[DFT (r2SCAN)] MgGeP2 (Pna21), Al substituting for Ge, 1 in 8: a = 6.715 Å, b-axis length = 8.120 Å, c = 6.505 Å, average distance from the dopant site to its 4 nearest neighbors = 2.357 Å, volume change per atom = 0.135 %
[DFT (r2SCAN)] InBP₂ (P3m1), Zn atom occupying an In lattice site (ZnIn), 1 in every 9 substituted: a = 3.602 Å, c = 6.296 Å, average distance from the dopant site to its 4 nearest neighbors = 2.307 Å, volume change per atom = -2.478 %
[PBE+D3(BJ)] β-MgCl₂: a = 3.623 Å, c = 5.857 Å, mass density = 2.374 g cm⁻³, mean nearest-neighbour (NN) spacing = 2.504 Å, average bond length from Mg to its 6 closest atoms = 2.504 Å; vs observed: a = 3.641, c = 5.927 Å (diffraction); MgCl2 (R-3m): density 2.3 g/cm³ (298 K)
[DFT (r2SCAN)] NbVN2 (P-6m2), Ta substituting for Nb, 11.1% Ta: a = 2.857 Å, c = 5.520 Å, average distance from the dopant site to its 6 nearest neighbors = 2.196 Å, volume change per atom = 0.015 %
[DFT (PBE)] AlHfN₂F (P-6m2), Zn atom occupying an Al lattice site (ZnAl), doped with 25% zinc: a = 3.365 Å, c = 6.128 Å, average distance from the dopant site to its 5 nearest neighbors = 2.107 Å, volume change per atom = 1.944 %
[DFT (r2SCAN)] GeSi₂C₂Sn (P3m1), Bi atom occupying a Sn lattice site (BiSn) (site 2 of 2), doped with 16.7% bismuth: a = 3.511 Å, c = 17.78 Å, average distance from the dopant site to its 4 nearest neighbors = 2.383 Å, volume change per atom = 1.609 %
[DFT (PBEsol)] hexagonal close-packed Al: a = 2.841 Å, c = 4.672 Å
[DFT (PBEsol)] SnSi₇ (Cm): a = 13.06 Å, b-axis length = 3.937 Å, c = 6.829 Å, β angle of the conventional unit cell = 99.93 deg
[rVV10] Ge₂NBr (Pmn2₁): a = 3.512 Å, b-axis length = 10.69 Å, c = 4.304 Å, mass density = 4.915 g cm⁻³, mean nearest-neighbour (NN) spacing = 2.200 Å, average layer spacing d_avg = 10.69 Å
[DFT (PBE)] CoNiSi₄ (P4/mmm), Fe atom occupying a Ni lattice site (FeNi), 1 in every 4 substituted: a = 3.801 Å, c = 5.379 Å, average distance from the dopant site to its 8 nearest neighbors = 2.309 Å, volume change per atom = -0.264 %
[r²SCAN+rVV10] WMoSe₂Te₂ (P3m1), Bi atom occupying a Se lattice site (BiSe) (site 1 of 4), 1 in every 16 substituted: a = 3.427 Å, c = 27.45 Å, average distance from the dopant site to its 3 nearest neighbors = 2.852 Å, volume change per atom = 0.977 %
[rVV10] SnGe3TeSe3 (Pm): a = 4.578 Å, b-axis length = 4.096 Å, c = 11.58 Å, mass density = 5.361 g cm⁻³, mean nearest-neighbour (NN) spacing = 2.666 Å, average bond length from Ge to its 3 closest atoms = 2.706 Å
[DFT (PBE)] Cd2SSe (R-3m): a = 3.975 Å, c = 19.51 Å
[DFT (r2SCAN)] CsO (Immm): a = 4.331 Å, b-axis length = 6.460 Å, c = 7.558 Å, mass density = 4.678 g cm⁻³, mean nearest-neighbour (NN) spacing = 2.232 Å, min. internuclear distance = 1.511 Å; vs observed: a = 4.322, b = 6.43, c = 7.517 Å (diffraction, on the paper's own axes), density 4.74 g/cm³ (powder, X-ray density)
[r²SCAN+D3(BJ)] ZrMoS4 (R3m): a = 3.362 Å, c = 36.53 Å
[DFT (PBEsol)] Ti₂SiGe (Pmmm), Ga atom occupying a Si lattice site (GaSi), 1 in every 8 substituted: a = 3.647 Å, b-axis length = 3.779 Å, c = 4.322 Å, average distance from the dopant site to its 12 nearest neighbors = 2.784 Å, volume change per atom = 0.264 %
[DFT (r2SCAN)] α-AlF₃ (R-3c), Cd atom occupying an Al lattice site (CdAl), 1 in every 8 substituted: a = 4.886 Å, c = 12.82 Å, average distance from the dopant site to its 6 nearest neighbors = 2.096 Å, volume change per atom = 3.303 %
[rev-vdW-DF2] PtSSe (P3m1), Cl substituting for Se (site 3 of 4), 1 in 12: a = 3.677 Å, c = 19.86 Å, average distance from the dopant site to its 3 nearest neighbors = 2.570 Å, volume change per atom = 0.120 %
[DFT (PBEsol)] NbTi (Cmmm): a = 3.222 Å, b-axis length = 4.569 Å, c = 4.588 Å, mass density = 6.922 g cm⁻³, mean nearest-neighbour (NN) spacing = 2.795 Å, min. internuclear distance = 2.795 Å
[DFT (PBEsol)] Ga₂AlP₃ (I-4m2): a = 3.854 Å, c = 16.33 Å, mass density = 3.550 g cm⁻³, mean nearest-neighbour (NN) spacing = 2.358 Å, min. internuclear distance = 2.356 Å
[PBE+D3(BJ)] NbWS₄ (Pmma): a = 11.96 Å, b-axis length = 3.230 Å, c = 5.608 Å
[DFT (PBEsol)] PbSn2C3 (P3m1), Al substituting for Sn (site 2 of 2), 1 in 8: a = 3.576 Å, c = 8.808 Å, average distance from the dopant site to its 4 nearest neighbors = 2.066 Å, volume change per atom = -1.990 %
[DFT (PBEsol)] Na₃AsSe₃ (P2₁3), Si atom occupying an As lattice site (SiAs), 1 in every 4 substituted: a = 8.815 Å, average distance from the dopant site to its 3 nearest neighbors = 2.292 Å, volume change per atom = 0.250 %
[DFT (PBEsol)] TaNbRu2 (P4/mmm): a = 3.031 Å, c = 6.772 Å
[rev-vdW-DF2] Pt₂SSe₃ (Pm), Ga atom occupying a Pt lattice site (GaPt) (next to 2 S and 4 Se), 1 in every 8 substituted: a = 5.023 Å, b-axis length = 3.730 Å, c = 6.441 Å, average distance from the dopant site to its 6 nearest neighbors = 2.561 Å, volume change per atom = 0.665 %
[DFT (PBEsol)] tausonite (SrTiO₃): a = 3.891 Å; vs observed: a = 3.9 Å (cubic)
[DFT (r2SCAN)] Ga₂BiSe₄ (P4/nnc), Al atom occupying a Ga lattice site (AlGa) (site 1 of 2), 1 in every 8 substituted: a = 7.877 Å, c = 12.61 Å, average distance from the dopant site to its 4 nearest neighbors = 2.411 Å, volume change per atom = -0.103 %
[DFT (r2SCAN)] HfZrN₂ (Pm), C atom occupying a N lattice site (CN) (site 2 of 6), doped with 8.33% carbon: a = 5.596 Å, b-axis length = 3.228 Å, c = 7.911 Å, average distance from the dopant site to its 6 nearest neighbors = 2.267 Å, volume change per atom = 0.633 %
[DFT (PBEsol)] NdBi₂O₄Br (P4/mmm), Ge atom occupying a Bi lattice site (GeBi), 1 in every 8 substituted: a = 3.882 Å, c = 9.080 Å, average distance from the dopant site to its 4 nearest neighbors = 2.128 Å, volume change per atom = -1.939 %
[DFT (PBE)] In₂V₂O₃S₃ (C2): a = 10.82 Å, b-axis length = 5.761 Å, c = 6.269 Å, β angle of the conventional unit cell = 119.3 deg
[DFT (r2SCAN)] NbPb₂ (P6₂22), Mo atom occupying a Nb lattice site (MoNb), doped with 11.1% molybdenum: a = 5.609 Å, c = 7.612 Å, average distance from the dopant site to its 10 nearest neighbors = 3.123 Å, volume change per atom = -0.486 %
[DFT (PBEsol)] AlGa3O6 (R3): a = 4.948 Å, c = 13.34 Å